InGaSeTe [P-6m2], +0.5% biaxial strain in the (0001) plane by PBE+D3(BJ) => elastic strain energy 0.264 meV atom⁻¹, direction-averaged in-plane stress σip (positive for tension) 0.376 GPa
InB3N3P [P3m1] by r2SCAN+rVV10 => DOS within ~0.2 eV of EF 0.238 states/eV per atom
In2GaAlO6 [R3] by DFT (PBEsol) => average volume per atom 10.9 A^3/atom
MgVPBr [P4/mmm] by DFT (PBE) => largest local spin magnetic moment μ_spin 2.470 Bohr magnetons
2H delafossite copper gallium oxide by DFT-LDA => calculated energy gap 1.14 eV; vs measured: CuGaO2 (phase not stated): optical gap = 3.6 eV (direct absorption edge, at F and L points)
A15 Mo3Ge [Pm-3n] by r2SCAN meta-GGA => average volume per atom 15.1 A^3/atom
Au3TaS2Te2 [Cmm2], -2.4% biaxial strain in the (010) plane by r2SCAN meta-GGA => d_max from Te to its first coordination shell 2.746 angstrom, perpendicular strain ε⊥ along the (010) normal 1.587 %
Ba2ZrTiSe6 [P-3m1] by DFT (PBE) => DOS within ~0.2 eV of EF 0.300 states/eV per atom
GeSi7 [Amm2], +0.5% uniaxial strain along [001] by Tersoff (force field) => elastic strain energy 0.143 meV atom⁻¹, uniaxial tensile stress (negative in compression) 0.470 GPa
lead metastannate (PbSnO3) [Amm2] by GW (G0W0 from PBE) => calculated direct gap Eg,dir 3.481 eV; vs measured: PbSnO3 (Fd-3m): band gap = 2.8 eV (powder, UV-vis diffuse reflectance)
lithium tetrafluoroaluminate (LiAlF4) [P-43m] by HSE06@PBE => calculated direct gap Eg,dir 9.669 eV
HfNbTi2Si4 [Pmmm], at 6 GPa by DFT (PBE) => average volume per atom 15.1 A^3/atom
MnAu2 [I4/mmm] by r2SCAN meta-GGA => minimum optical phonon frequency ω_min at the Γ point (imaginary modes negative) 101.0 1/cm
WMo2ReS8 [Pmm2], -1.5% uniaxial strain along [001] by optB88-vdW => average volume per atom 18.3 A^3/atom
ReBiO4 [Cmcm] by DFT-LDA => c lattice constant 5.468 angstrom, density 9.731 g/cm^3; vs measured: a = 3.839, b = 14.914, c = 5.534 Å (diffraction, on the paper's own axes)
Fe3Co2Ni [Cmmm], +2% biaxial strain in the (001) plane by DFT (PBE) => average volume per atom 11.5 A^3/atom
NaBaBi [P-62m], +1.5% biaxial strain in the (0001) plane by DFT (PBEsol) => average volume per atom 36.7 A^3/atom; vs measured: unstrained NaBaBi (P-62m): volume = 36.16 Å³/atom (diffraction)
Heusler LiAg2Sn by DFT (PBEsol) => ΔEf -0.25 eV atom⁻¹
SnSi4C5 [R3m], +1.2% biaxial strain in the (11-20) plane by DFT (PBEsol) => cell length a 3.199 angstrom, c lattice constant 39.68 angstrom, density 4.159 g/cm^3, average nearest-neighbor distance ⟨dNN⟩ 1.917 angstrom, minimum first-shell distance around Si 1.866 angstrom, d_max from Si to its first coordination shell 1.954 angstrom
Cs3NbO8 [I-42m] by DFT (PBE) => second-order elastic constant C33 30.65 GPa, second-order elastic constant C44 7.95 GPa, ν_VRH 0.321, polycrystalline P-wave velocity 2.967 km/s, transverse acoustic velocity vT in polycrystalline form 1.522 km/s, Debye temperature derived from elastic moduli 186.7 K
HfZrTa2O8 [Pm], -1.5% uniaxial strain along [100] by DFT (PBEsol) => DOS within ~0.4 eV of EF 0.387 states/eV per atom, elastic strain energy 1.633 meV atom⁻¹, uniaxial tensile stress (negative in compression) -3.059 GPa
BaYbMg4Bi4 [C2/m] by DFT (PBEsol) => ΔEf -0.59 eV atom⁻¹
ZrTiO4 [P-4m2] by DFT (PBE) (remark: doubtful) => hole effective mass mh* harmonically averaged over directions 1.234 mₑ
TiSiO4 [Pmma], +2.25% biaxial strain in the (001) plane, other dimensions held by DFT (PBE) (remark: doubtful) => hole effective mass mh* harmonically averaged over directions 1.373 mₑ
Sr2ScCoO5 [Ima2] by PBE+U => average volume per atom 14.5 A^3/atom
WMoP2I2 [P-6m2] by DFT-LDA => calculated energy gap 0.00 eV
perovskite rubidium manganese fluoride by r2SCAN meta-GGA => net magnetic moment μ 0.00 μB/atom
CsCl-type PdAl, -1% biaxial strain in the (110) plane by rSCAN => DOS within ~0.2 eV of EF 0.301 states/eV per atom, mean Fermi velocity ⟨vF⟩ 10.95 10⁵ m/s
antifluorite lithium sulfide [Fm-3m] by DFT (PBEsol) => minimum optical phonon frequency ω_min at the Γ point (imaginary modes negative) 334.9 1/cm, ε∞ (isotropic average) 3.964, static refractive index n(0) averaged over directions 1.991, signed birefringence (nε − nω) 0.000
InB2N2P [Amm2] by PBE0 => calculated direct gap Eg,dir 2.164 eV
InAlPAs [Pmm2], -3% biaxial strain in the (001) plane by DFT (PBE) => cell length a 3.982 angstrom, lattice parameter b 4.010 angstrom, c lattice constant 6.018 angstrom, density 4.280 g/cm^3, average nearest-neighbor distance ⟨dNN⟩ 2.450 angstrom, minimum first-shell distance around As 2.459 angstrom
KFeZn3F9 [P-6c2] by PBE+U => net magnetic moment μ 0.29 μB/atom